DFT results

DFT-LDA predicts that RbKGe₂H₆ [No. 6] has an average volume per atom of 15.4 Å^3/atom.
DFT (PBEsol) predicts that IrF3 [R-3c] has an average volume per atom of 12.1 Å^3/atom. Experimentally, IrF3 (R-3c) has a volume of 12.13 Å³/atom (diffraction).